{"formula": "S4SrW", "sg": "#88", "xc": "DFT-HSE06", "density ρ [g/cc]": 4.154, "mean nearest-neighbour distance [Å]": 2.339, "unit-cell parameter a [Å]": 6.355, "unit-cell parameter c [Å]": 15.82, "average nearest-neighbor distance at the 8-coordinate Sr site [Å]": 3.166}
{"formula": "YMgLa2", "sg": "Fm-3m", "xc": "DFT-r2SCAN", "density ρ [g/cc]": 4.871, "mean nearest-neighbour distance [Å]": 3.511, "unit-cell parameter a [Å]": 8.109, "average nearest-neighbor distance at the 8-coordinate Y site [Å]": 3.511}
{"formula": "CuGaHg2SSe3", "sg": "#1", "xc": "DFT-r2SCAN", "density ρ [g/cc]": 6.809, "mean nearest-neighbour distance [Å]": 2.410, "unit-cell parameter a [Å]": 5.862, "b-axis length [Å]": 5.862, "unit-cell parameter c [Å]": 7.022, "mean interatomic distance between selenium and its 4 nearest neighbouring atoms [Å]": 2.551}
{"formula": "CoPt3", "sg": "Pm-3m", "case": "+3% biaxial strain in the (001) plane", "xc": "DFT-r2SCAN", "density ρ [g/cc]": 18.01, "mean nearest-neighbour distance [Å]": 2.732, "min. Co–1NN distance [Å]": 2.732, "longest Co–X distance (X = first-shell neighbor) [Å]": 2.819, "perpendicular strain ε⊥ along the (001) normal [%]": -3.429}
{"formula": "Pb2S5SeZn4", "sg": "#160", "xc": "DFT-HSE06", "density ρ [g/cc]": 5.108, "mean nearest-neighbour distance [Å]": 2.449, "unit-cell parameter a [Å]": 3.955, "unit-cell parameter c [Å]": 65.88, "average nearest-neighbor distance at the 4-coordinate Pb site [Å]": 2.857}
{"formula": "AlMgPt6", "sg": "#225", "xc": "DFT-r2SCAN", "density ρ [g/cc]": 17.01, "mean nearest-neighbour distance [Å]": 2.762, "unit-cell parameter a [Å]": 7.813, "mean interatomic distance between aluminum and its 12 nearest neighbouring atoms [Å]": 2.762, "mean interatomic distance between magnesium and its 12 nearest neighbouring atoms [Å]": 2.762}
{"formula": "BeCd2Te3", "sg": "P3m1", "xc": "DFT-r2SCAN", "density ρ [g/cc]": 5.515, "mean nearest-neighbour distance [Å]": 2.644, "unit-cell parameter a [Å]": 4.413, "unit-cell parameter c [Å]": 11.01, "average nearest-neighbor distance at the 4-coordinate Cd site [Å]": 2.794}
{"formula": "CsGdS2", "sg": "P63/mmc", "xc": "DFT-PBEsol", "density ρ [g/cc]": 5.162, "mean nearest-neighbour distance [Å]": 2.936, "unit-cell parameter a [Å]": 4.079, "unit-cell parameter c [Å]": 15.82, "average nearest-neighbor distance at the 6-coordinate Gd site [Å]": 2.772, "lab value": "a = 4.115, c = 16.014 Å (293 K, diffraction)"}
{"formula": "AlAsCd2N4", "sg": "#31", "xc": "DFT-r2SCAN", "density ρ [g/cc]": 6.156, "mean nearest-neighbour distance [Å]": 1.920, "unit-cell parameter a [Å]": 6.312, "b-axis length [Å]": 6.037, "unit-cell parameter c [Å]": 5.419, "mean interatomic distance between arsenic and its 4 nearest neighbouring atoms [Å]": 1.808}
{"formula": "GeLaRh", "sg": "#109", "xc": "DFT-r2SCAN", "density ρ [g/cc]": 7.688, "mean nearest-neighbour distance [Å]": 2.663, "unit-cell parameter a [Å]": 4.384, "unit-cell parameter c [Å]": 14.14, "average nearest-neighbor distance at the 3-coordinate Rh site [Å]": 2.447}
{"formula": "Ac2NTeI", "sg": "C2/m", "xc": "DFT-r2SCAN", "density ρ [g/cc]": 6.848, "mean nearest-neighbour distance [Å]": 2.865, "unit-cell parameter a [Å]": 17.54, "b-axis length [Å]": 4.369, "unit-cell parameter c [Å]": 10.09, "conventional unit-cell parameter β [degrees]": 114.9}
{"formula": "CdSn2I3Br3", "sg": "Cm", "xc": "rVV10", "density ρ [g/cc]": 4.929, "mean nearest-neighbour distance [Å]": 3.005, "unit-cell parameter a [Å]": 15.17, "b-axis length [Å]": 4.372, "unit-cell parameter c [Å]": 10.04, "conventional unit-cell parameter β [degrees]": 101.0}
{"formula": "C2Ge2SnTa5", "sg": "#160", "xc": "DFT-r2SCAN", "density ρ [g/cc]": 11.07, "mean nearest-neighbour distance [Å]": 2.302, "unit-cell parameter a [Å]": 3.176, "unit-cell parameter c [Å]": 61.47, "mean radius of the first coordination shell around the tantalum site [Å]": 2.332}
{"formula": "B2Sc3N5", "sg": "R3m", "xc": "DFT-r2SCAN", "density ρ [g/cc]": 3.402, "mean nearest-neighbour distance [Å]": 1.779, "unit-cell parameter a [Å]": 3.137, "unit-cell parameter c [Å]": 38.92, "average nearest-neighbor distance at the 4-coordinate B site [Å]": 1.790}
{"formula": "BaS3Sn2", "sg": "#139", "xc": "DFT-HSE06", "density ρ [g/cc]": 4.696, "mean nearest-neighbour distance [Å]": 2.838, "unit-cell parameter a [Å]": 4.284, "unit-cell parameter c [Å]": 18.15, "average nearest-neighbor distance at the 6-coordinate Ba site [Å]": 3.084, "lab value": "BaS3Sn2 (monoclinic): density = 4.88 g/cm³ (calculated from X-ray cell)"}
{"formula": "GeTa2", "sg": "#139", "xc": "DFT-r2SCAN", "density ρ [g/cc]": 14.16, "mean nearest-neighbour distance [Å]": 2.815, "unit-cell parameter a [Å]": 3.424, "unit-cell parameter c [Å]": 8.695, "average nearest-neighbor distance at the 10-coordinate Ge site [Å]": 2.834}
{"formula": "As2B3Sb", "sg": "#156", "xc": "DFT-r2SCAN", "density ρ [g/cc]": 5.537, "mean nearest-neighbour distance [Å]": 2.095, "unit-cell parameter a [Å]": 3.502, "unit-cell parameter c [Å]": 8.586, "average nearest-neighbor distance at the 4-coordinate B site [Å]": 2.146}
{"formula": "N8Si5Zr", "sg": "#166", "xc": "DFT-r2SCAN", "density ρ [g/cc]": 4.416, "mean nearest-neighbour distance [Å]": 1.841, "unit-cell parameter a [Å]": 5.638, "unit-cell parameter c [Å]": 14.09, "mean radius of the first coordination shell around the silicon site [Å]": 1.891}
{"formula": "BiGa2S8Sb", "sg": "#65", "xc": "DFT-r2SCAN", "density ρ [g/cc]": 4.477, "mean nearest-neighbour distance [Å]": 2.454, "unit-cell parameter a [Å]": 8.304, "b-axis length [Å]": 8.714, "unit-cell parameter c [Å]": 7.449, "average nearest-neighbor distance at the 3-coordinate S site [Å]": 2.527}
{"formula": "Ca2GaPd3", "sg": "#166", "xc": "DFT-r2SCAN", "density ρ [g/cc]": 6.930, "mean nearest-neighbour distance [Å]": 2.745, "unit-cell parameter a [Å]": 5.625, "unit-cell parameter c [Å]": 12.31, "average nearest-neighbor distance at the 6-coordinate Ga site [Å]": 2.616, "lab value": "a = 5.633 Å (single crystal, single-crystal X-ray diffraction)"}
{"formula": "lithium nickel oxide", "sg": "#14", "xc": "DFT-r2SCAN", "density ρ [g/cc]": 4.862, "mean nearest-neighbour distance [Å]": 1.921, "unit-cell parameter a [Å]": 4.911, "b-axis length [Å]": 2.916, "unit-cell parameter c [Å]": 4.882, "conventional unit-cell parameter β [degrees]": 107.5, "lab value": "LiNiO2 (R-3m): density = 4.8 g/cm³"}
{"formula": "Ba2CaNbSe6", "sg": "#12", "xc": "DFT-r2SCAN", "density ρ [g/cc]": 5.013, "mean nearest-neighbour distance [Å]": 2.738, "unit-cell parameter a [Å]": 12.98, "b-axis length [Å]": 6.891, "unit-cell parameter c [Å]": 8.009, "conventional unit-cell parameter β [degrees]": 125.4}
{"formula": "CaRhO6Cl", "sg": "P312", "xc": "DFT-r2SCAN", "density ρ [g/cc]": 4.370, "mean nearest-neighbour distance [Å]": 1.838, "unit-cell parameter a [Å]": 4.919, "unit-cell parameter c [Å]": 4.977, "average nearest-neighbor distance at the 6-coordinate Cl site [Å]": 1.747}
{"formula": "GeNi2SiTi2", "sg": "#160", "xc": "DFT-HSE06", "density ρ [g/cc]": 6.049, "mean nearest-neighbour distance [Å]": 2.393, "unit-cell parameter a [Å]": 3.935, "unit-cell parameter c [Å]": 38.55, "average nearest-neighbor distance at the 8-coordinate Ni site [Å]": 2.410}